Computed values

At the HSE06 level, AlGaS2Se [No. 8] shows a calculated E_g^dir of 2.244 eV and a directionally averaged hole effective mass (harmonic mean) of 0.777 mₑ.
According to PBEsol, Cs2SnIClBr2 [Pm] (remark: without LO-TO splitting) has an ω_max(Γ) of 179 cm⁻¹.
Measurements on C16H2Br2F10N4 (P-1) at ambient pressure find a volume of 12.45 Å³/atom (100 K, diffraction). According to r2SCAN+D4, C16H2Br2F10N4 [No. 2] (at 6 GPa) has a cell volume per atom of 10 Å^3/atom.
At the PET-OMat-S (machine-learned potential) level, Ba3Cd2P4 [No. 12] shows a lowest optical-branch frequency at the BZ center (negative for an imaginary mode) of 31.07 cm⁻¹.
At the PBEsol level, ordered In0.6Al0.4P [No. 123] shows a cell volume per atom of 20 Å^3/atom.
As measured, Li3VO4 (Pmn21) has an optical gap of 3.87 eV (single crystal, UV-visible transmission edge). According to HSE06, lithium orthovanadate (Li3VO4) [No. 121] has a calculated E_g^dir of 5.760 eV.
According to PBEsol+DMFT, Gd6CoTe2 [No. 189] has a largest long-lived d-shell local moment in the paramagnetic state of 0.176 μ_B, an instantaneous d-shell moment (maximum over sites) of 1.460 μ_B and a quasiparticle mass enhancement of 1.057.
According to MACE-MPA-0 (machine-learned potential), CdScBi [P4/nmm] (remark: without LO-TO splitting) has an ω_max(Γ) of 184 cm⁻¹.
Experiment gives Fe2B (I4/mcm) a saturation moment per atom of 1.28 μB (Al2Cu type, bulk magnetic measurements). According to LAK, tetragonal Fe2B [I4/mcm] has a net magnetization of 1.6 Bohr magnetons per atom.
At the r2SCAN level, Sc3AsS [No. 11] shows a cell parameter a of 7.307 Å, a lattice parameter b of 3.698 Å, a cell length c of 7.598 Å, a mass density of 3.942 g/cm3, an average nearest-neighbor distance of 2.592 Å and a β (conventional cell) of 96.93 deg.
According to r2SCAN, LaNi2Ge [No. 63] has a cell volume per atom of 18 Å^3/atom.
According to PBE+U, SrLa2FeO5 [No. 140] has a net magnetization of 0.4 Bohr magnetons per atom.
At the r2SCAN+D3(BJ)-ATM level, Ta2Rh2In [No. 139] shows a formation energy of -0.5 eV per atom.
At the MACE-MPA-0 (machine-learned potential) level, Cu3AsS3Se [No. 8] (-0.75% biaxial strain in the (010) plane) shows a cell volume per atom of 19 Å^3/atom.
According to PBEsol, Ti2BAs [No. 63] (on the lattice of Zr2BAs) has a calculated E_g of 0.0 eV.
At the SevenNet-0 (machine-learned potential) level, NaTbO2 [No. 166] shows a cell volume per atom of 14 Å^3/atom.
According to PET-OMat-S (machine-learned potential), Ir3Co4 [R3m] (+2% uniaxial strain along [1-100]) has a cell volume per atom of 13 Å^3/atom.
According to MACE-MPA-0 (machine-learned potential), CoRh3As4P4 [P1] has a cell volume per atom of 16 Å^3/atom.
According to PET-OMat-S+D3(BJ) (machine-learned potential), Cu3Al2GaSe6 [No. 5] has a G_H of 21.02 GPa, a Young's modulus (Voigt–Reuss–Hill average) of 53.24 GPa and a Voigt-Reuss-Hill Poisson ratio ν_VRH of 0.266.
According to PBEsol+DMFT, BaSr2RuSb2O6 [No. 156] (+1% biaxial strain in the (0001) plane) has a largest long-lived d-shell local moment in the paramagnetic state of 0.044 μ_B, an instantaneous d-shell moment (maximum over sites) of 1.009 μ_B and a quasiparticle mass enhancement of 1.036.
According to r2SCAN, Mg2LaTaO6 [No. 148] (+3% uniaxial strain along [11-20]) (remark: doubtful: two programs disagree under PBEsol) has an effective mass of electrons of 1.04 mₑ.
At the PBEsol level, Rb2FeSe2 [Ibam] shows a compression modulus of 22 GPa.
At the HSE06+BSE level, CaZrNb2O8 [No. 119] (+4.5% shear strain between [110] and [001]) shows an exciton binding energy (lowest direct state) of 0.482 eV, a reflectance at 589 nm of 13.37 % and a refractive index at 589 nm of 2.152.
At the PBEsol level, Sc6AlGaN8 [No. 5] shows a formation energy of -1.7 eV per atom.